Simulation summary

Mn2NiAu in No. 123 was studied in PET-OMat-S (machine-learned potential), where its bulk elastic modulus equals 150 GPa.

MgHg3S2Te2 in No. 156 was studied in PET-OMAD-S (machine-learned potential), where its bulk elastic modulus equals 47 GPa.

Au4InSn in No. 5 was studied in PET-MAD-S 1.6 (machine-learned potential) (remark: doubtful), where its bulk elastic modulus equals 87 GPa.

Within MACE-MPA-0 (machine-learned potential), Pb5S2Se3 in No. 12 is found to have a bulk elastic modulus of 46 GPa.

SnPt2S3Se3 in No. 156 was studied in PET-OMat-S+D3(BJ) (machine-learned potential) (remark: doubtful: it relaxed to a cell whose proportions differ from the given one's by over 8%), where its bulk elastic modulus equals 56 GPa.

ScN in No. 225 (at the lattice parameters of NbN) was studied in DFT-PBEsol, where its bulk elastic modulus equals 276 GPa. Experimentally, ScN (Fm-3m) has a bulk modulus of 221 GPa (powder, synchrotron XRD in a diamond anvil cell to 53.9 GPa).

Within PET-OMat-S (machine-learned potential), CuSnTeSe in No. 160 is found to have a bulk elastic modulus of 58 GPa.

Within SevenNet-0 (machine-learned potential), YAgOTe in No. 160 is found to have a bulk elastic modulus of 44 GPa.

Within MACE-MPA-0 (machine-learned potential), NaLaPb2O6 in No. 123 is found to have a bulk elastic modulus of 120 GPa.

Within MACE-MPA-0 (machine-learned potential), H2CdSiO4 in Pm is found to have a bulk elastic modulus of 125 GPa.

Cs4Pb3GeBr12 in No. 229 was studied in MACE-MPA-0 (machine-learned potential), where its bulk elastic modulus equals 21 GPa.

Within MACE-MPA-0 (machine-learned potential), In6PAs5 in No. 8 is found to have a bulk elastic modulus of 55 GPa.

half-Heusler ScPtSb in No. 216 was studied in DFT-PBE, where its bulk elastic modulus equals 113 GPa.

Ag2SnWO6 in R-3 was studied in PET-OMat-S (machine-learned potential), where its bulk elastic modulus equals 162 GPa.

Within DFT-PBE, zinc-blende GaSb in F-43m is found to have a bulk elastic modulus of 46 GPa. When it is measured, the bulk modulus is 56 GPa (polycrystal, 298 K).

Hf2GeSi3 in No. 5 was studied in PET-OMat-S (machine-learned potential), where its bulk elastic modulus equals 127 GPa.

Within PET-MAD-S 1.6 (machine-learned potential), MgCdHg2Te4 in No. 25 is found to have a bulk elastic modulus of 39 GPa.

Within MACE-MPA-0 (machine-learned potential), KScSn2O6 in No. 38 is found to have a bulk elastic modulus of 118 GPa.

Within MACE-MPA-0 (machine-learned potential), MgNi4S6 in No. 148 is found to have a bulk elastic modulus of 98 GPa.

RbKLa2S4 in C2/m was studied in PET-OMat-S (machine-learned potential), where its bulk elastic modulus equals 37 GPa.

cubic SrSnO3 in No. 221 was studied in rigid-ion Morse (force field), where its bulk elastic modulus equals 155 GPa.

double perovskite LiBa2ReO6 in Fm-3m was studied in DFT (r2SCAN), where its bulk elastic modulus equals 94 GPa.

Within DFT (LDA), Sb2Te3 in No. 166 is found to have a bulk elastic modulus of 52 GPa. In experiments on it, the bulk modulus is 30.2 GPa (powder, high-pressure X-ray diffraction).

Within PET-MAD-S 1.6 (machine-learned potential), delafossite AgInO2 is found to have a bulk elastic modulus of 118 GPa.

Within DFT-PBEsol, TiWRu2 in No. 123 is found to have a bulk elastic modulus of 280 GPa.

ScVB4 in No. 47 was studied in MACE-MPA-0 (machine-learned potential), where its bulk elastic modulus equals 228 GPa.

Mn2CoO3 in No. 164 was studied in SevenNet-l3i5 (machine-learned potential), where its bulk elastic modulus equals 140 GPa.

Within MACE-MPA-0 (machine-learned potential), Fe3PtCo4 in No. 123 is found to have a bulk elastic modulus of 202 GPa.

Al2SbAs in No. 31 was studied in MACE-MPA-0 (machine-learned potential), where its bulk elastic modulus equals 62 GPa.

Within PET-OMAD-S (machine-learned potential), Ru4CSi3 in No. 146 is found to have a bulk elastic modulus of 219 GPa.

LiSbF4 in No. 166 was studied in SevenNet-0 (machine-learned potential), where its bulk elastic modulus equals 42 GPa.

YAlO3 in No. 155 was studied in DFT-PBEsol, where its bulk elastic modulus equals 182 GPa. In the lab, YAlO3 (Pnma) shows a bulk modulus of 192 GPa (isothermal equation of state from diffraction to 8.8 GPa).